Calculated properties

r2SCAN+D4 predicts that a sheet of BeCl2 [P-3m1] (3 layers) has a theoretical smallest direct gap of 6.930 eV.
DFT (PBEsol) predicts that NbSi8TaTi6 [Cmmm] has a mean distance from Nb to its 12 nearest neighbours of 2.765 Å.
r2SCAN meta-GGA gives Ag(Mg) in T2-Al2C2Mg (1 out of 9) (remark: doubtful) a theoretical widest gap near the Fermi level of 1.449 eV.
DFT (PBEsol) predicts that AlCuTe2 [R3m] has a density of states within about 0.4 eV of the Fermi level of 0.135 states/eV per atom.
rev-vdW-DF2 gives Ca2Mg2CdCuS6 [P31m] (remark: doubtful: it includes the strain energy of another functional's geometry) an energy of mixing from CaMgCuS3 and CaMgCdS3 in the P-62m structure of 1.044 meV/atom.
DFT (PBEsol) gives the (11-20) surface of SnPb2SeTe2 [P-3m1] (4.4 Å film) a surface energy of 0.27 J/m².
HSE06@PBE gives AlBNP [P3m1] a theoretical band gap of 2.12 eV.
DFT (PBEsol) predicts that the (010) PdPtSi2 surface [Pmn21] (slab thickness = 11.1 Å) has a surface energy of 1.79 J/m².
DFT (PBEsol) gives O(N) in willemite-II N4Si3 (1 out of 16) a lattice constant a of 6.474 Å, a mean distance from the doped site to its 3 nearest neighbours of 1.821 Å and a change in volume per atom of 0.799 %.
HSE06@PBE predicts that the (010) γ-Br3CsPb surface (slab thickness = 4.7 Å) has a theoretical band gap of 4.65 eV.
DFT (PBEsol) gives AsGa3N2 [Cmc21] a highest zone-centre vibration of the computed cell of 597.5 cm⁻¹ and an energy of mixing from GaN and GaAs in the P63mc structure of 154.9 meV/atom.
DFT (PBEsol) predicts that neutral Vac(O) in CNb2O [Imm2] (simulation box of 36 atoms) has a mean outward shift of the defect site's first shell of neighbours of 0.003 Å and a largest shift of a host atom of 0.022 Å.
PET-OMat-S (machine-learned potential) predicts that Ni2RuSi6 [Immm] (remark: without LO-TO splitting) has a top optical phonon of 374 cm⁻¹.
LDA (VWN) predicts that fluorite-type NiSi2 has a density of states within about 0.2 eV of the Fermi level of 0.295 states/eV per atom and a mean Fermi velocity of 6.783 10⁵ m/s.
vdW-DF-C09 gives the (110) surface of C54 TiSi2 [Fddd] (8.2 Å film) a work function of 3.90 eV. Experimentally, TiSi2 (Fddd) has a work function of 4 eV.
DFT (PBEsol) gives the (111) L12 Au3Ni surface (slab thickness = 11.5 Å) a surface energy of 1.14 J/m².
SevenNet-0 (machine-learned potential) predicts that As5Ga4In [I-4] has an energy of formation of -0.32 eV per atom.
LAK gives a two-dimensional structure of paralaurionite (ClHOPb) (1-layer-thick film) an electron affinity of 2.16 eV.
DFT (PBEsol) gives Pt(Hf) in a sheet of HfSe2 (1 out of 12) a lattice constant a of 3.686 Å, a height between the outermost atoms of 3.152 Å, a mean distance from the doped site to its 6 nearest neighbours of 2.550 Å and a change in area per atom of -1.107 %.
DFT (PBE) predicts that neutral Ta(i) in PbS2Ta [P63/mmc] (32-atom host supercell, chemical potentials taken from the elemental phases) (remark: doubtful: it includes the strain energy of another functional's geometry) has a defect formation energy of 3.05 eV.
revTPSS gives neutral Mn(i) in pyrochlore In2Mn2O7 (simulation box of 44 atoms) a net spin moment of the cell of 27 μB and a largest spin moment on one atom of 3.651 μB.
DFT (PBE) predicts that the (100) CoCu surface [C2/m] (slab thickness = 12.3 Å) has a surface energy of 1.52 J/m².
PBE+D3(BJ) gives a two-dimensional structure of Sb2Te3 [R-3m] (1-layer-thick film) an ionization potential of 4.88 eV.
PBE+D3(BJ) gives the (100) surface of orthorhombic Cu2GeSe3 [Imm2] (4.0 Å film) an electron affinity of 4.11 eV.
HSE06 hybrid DFT gives GeO8Si2Sn [Imm2] a theoretical band gap of 4.59 eV.
MACE-MPA-0 (machine-learned potential) gives Sb(Mo) in MoS2Se2Ta [P-6m2] (biaxially strained by -3% in the ordered crystal's own (0001) plane, 1 out of 4) (remark: doubtful: it includes the strain energy of another functional's geometry) a substitution energy of 5.51 eV.
DFT (PBEsol) predicts that the (10-10) IrMn3 surface [P63/mmc] (slab thickness = 13.3 Å) (remark: doubtful) has a density of states within about 0.2 eV of the Fermi level of 0.984 states/eV per atom.
PBEsol+D3(BJ) predicts that a two-dimensional structure of CdCl2 [P-4m2] (4-layer slab) has an ionization potential of 7.49 eV.
HSE06@PBE predicts that a two-dimensional structure of SSeW [P-3m1] (3-layer slab) has a theoretical band gap of 1.37 eV. As measured, SSeW (P3m1) has an optical gap of 1.84 eV (film, 1 layer, photoluminescence band centre).
DFT (PBEsol) predicts that Ag(Zn) (site 1 of 2) in MgO2Zn [P3m1] (1 out of 8) has a lattice constant a of 3.271 Å, a lattice constant c of 10.41 Å, a mean distance from the doped site to its 4 nearest neighbours of 2.188 Å and a change in volume per atom of 1.642 %.
MACE-MPA-0 (machine-learned potential) predicts that Y4Pt4Sn3Ge [P-43m] has a bulk modulus of 62 GPa.
HSEsol predicts that B substituting for C (4-fold site) in SnSi2C3 [Imm2] (1 in 15) (remark: doubtful) has a theoretical widest gap near the Fermi level of 0.494 eV.